DFT results

CrWSi4 (F222) | SevenNet-l3i5 (machine-learned potential) | V/N: 13.0 A^3/atom
BaAl2SiSe6 (P1), ε_biax = +1.2% in the (010) plane | PBEsol | V/N: 26.2 A^3/atom
AgAu (Pmma) | PET-OMAD-S (machine-learned potential) | V/N: 16.8 A^3/atom
Sc6PdAuIn4 (I4/mmm) | PBEsol | V/N: 20.6 A^3/atom
Co4MnNi3B4 (Amm2) | r2SCAN | V/N: 8.8 A^3/atom
CsAgS (P-6m2) | MACE-MPA-0 (machine-learned potential) | V/N: 30.5 A^3/atom
Fe2InGe (Fm-3m) | SevenNet-0 (machine-learned potential) (remark: not the ground state) | V/N: 14.5 A^3/atom
NiAl5 (C2/m) | r2SCAN-L | V/N: 14.4 A^3/atom
TaMoCo2 (Pmmm) | MACE-MPA-0 (machine-learned potential) | V/N: 13.6 A^3/atom
Sc2AsN (P4/mmm) | HSE06 | V/N: 16.1 A^3/atom
Cs2P2SO5 (Imm2), -2% biaxial strain in the (001) plane | LDA | V/N: 20.8 A^3/atom
Mg2Zn2S3Se (P3m1), -1% [11-20] uniaxial strain | PET-OMat-S (machine-learned potential) | V/N: 22.5 A^3/atom
Mg2HgZn5Te8 (P3m1) | HISS | V/N: 30.5 A^3/atom
Ag2ScBO4 (I-4) | optPBE-vdW | V/N: 12.5 A^3/atom
Al4GaN5 (Immm), ε_biax = -3.6% in the (001) plane | PBEsol | V/N: 8.0 A^3/atom
Hf4ZnInN2 (P-6m2) | TM | V/N: 15.9 A^3/atom
TiWGe (P-62m) | r2SCAN | V/N: 15.7 A^3/atom
antiperovskite Sc3CSn | PBEsol | V/N: 18.0 A^3/atom
rhombohedral GeTe, +2% [11-20] uniaxial strain | PBEsol | V/N: 26.4 A^3/atom [lab value: unstrained GeTe (Fm-3m): volume 27.27 Å³/atom (diffraction)]
Y2ZnGeO6 (R3) | optB86b-vdW | V/N: 11.5 A^3/atom
β-PbO | r2SCAN+rVV10 | V/N: 19.2 A^3/atom [lab value: volume 19.08 Å³/atom (diffraction)]
antifluorite Rb2Te (Fm-3m) | PET-MAD-S 1.6 (machine-learned potential) | V/N: 51.6 A^3/atom
Na2YInO4 (P2/m) | r2SCAN+D3(BJ) | V/N: 12.9 A^3/atom
TlCdBiCl6 (P312) | PBEsol | V/N: 31.4 A^3/atom
Zn3SeTe2 (P3m1) | Stillinger-Weber (force field) | V/N: 26.5 A^3/atom
ScPt2Pb (Fm-3m) | PBEsol | V/N: 18.3 A^3/atom
YAgSe2 (P2/m) | r2SCAN | V/N: 26.3 A^3/atom
Sn5SiC2 (R3m) | PBEsol | V/N: 21.9 A^3/atom
Ru4GeSi3 (R3), at 2 GPa | optB86b-vdW | V/N: 13.4 A^3/atom
Ag3PS2Te2 (C2) | MACE-MPA-0 (machine-learned potential) (remark: doubtful: it relaxed to a cell whose proportions differ from the given one's by over 8%) | V/N: 26.3 A^3/atom
NaSrInF6 (P312), at 5 GPa | PBEsol | V/N: 14.6 A^3/atom
ZrTiSi (P-62m) | mBEEF | V/N: 17.4 A^3/atom